Computed values

Hf3Co2Ge3 [Cmcm], (001) surface, 19.7 Å film by DFT (r2SCAN) -> work function Φ 4.57 eV
monoclinic PtPdSi2 [P21/m], (010) slab, 5.3 Å film by vdW-DF-cx -> work function Φ 4.70 eV
tetragonal YBa2Cu3O6, (101) slab, 11.1 Å film by DFT (PBE) -> work function Φ 3.75 eV
TaCo3, thin (0001)-oriented layer, about 10 Å thick, with Ag for the outermost Co by DFT (r2SCAN) (remark: doubtful) -> work function Φ 5.04 eV
cubic TaC, (001) slab, 13.3 Å film by DFT (r2SCAN) -> work function Φ 3.51 eV; vs experiment: work function 4.3 eV ((001) face, experiment quoted from Aizawa)
orthorhombic ZrTiSi4 [Amm2], (010) slab, 7.2 Å film by DFT (r2SCAN) -> work function Φ 4.44 eV
tetragonal NbSiAs [P4/nmm], (100) slab, 3.5 Å film by DFT (PBE) -> work function Φ 4.28 eV
orthorhombic Ta2VW3 [Cmmm], (010) slab, 9.0 Å film by DFT (PBEsol) -> work function Φ 4.87 eV
Sn2GeTe3Se3, sheet by DFT (PBE) (remark: doubtful) -> work function Φ 5.16 eV
Au3Li [Pm-3m], (111) surface, 6.9 Å film by PW91 -> work function Φ 4.65 eV
tetragonal Hf2Ni2Al [P4/mbm], (100) slab, 10.5 Å film by DFT (LDA) -> work function Φ 3.51 eV
tetragonal Sr2CuO4 [I4/mmm], (001) slab, 12.4 Å film by PBE+D3(BJ) -> work function Φ 3.73 eV
FeB-type HfSi, (100) slab, 10.2 Å film by DFT (PBE) -> work function Φ 2.79 eV
orthorhombic IrNiGeSi [Pmm2], (110) slab, 9.1 Å film by r²SCAN+rVV10 -> work function Φ 4.93 eV
FeNiB2 [Pmn21], (100) surface, 7.7 Å film by DFT (PBE) (remark: doubtful) -> work function Φ 5.09 eV
monoclinic Re2SiGe [P21], (100) slab, 14.6 Å film by DFT (PBEsol) -> work function Φ 4.60 eV
cubic Ag [Fm-3m], (001) slab, 12.4 Å film by RPBE+D3 -> work function Φ 4.02 eV; vs experiment: work function 4.64 eV (fcc, single crystal, (001) face)
FeCoB2 [Pmn21], (100) surface, 4.5 Å film by WC -> work function Φ 5.01 eV
tetragonal CaMnBi2 [P4/nmm], (100) slab, 4.6 Å film by DFT (LDA) (remark: not the ground state) -> work function Φ 4.18 eV
cubic NiTi2 [Fm-3m], (111) slab, 6.8 Å film by DFT (PBE) -> work function Φ 2.97 eV
orthorhombic HfZrNbN3 [Imm2], (010) slab, 9.0 Å film by DFT (r2SCAN) -> work function Φ 2.46 eV
CuPt-ordered Ga2PAs [R3m], (11-20) surface, 6.0 Å film by DFT (LDA) -> work function Φ 4.96 eV
tetragonal PtPdSi [I-4m2], (100) slab, 10.1 Å film by DFT (r2SCAN) -> work function Φ 5.10 eV
tetragonal Si2CGe [I-42d], (110) slab, 7.0 Å film by DFT (PBEsol) -> work function Φ 4.64 eV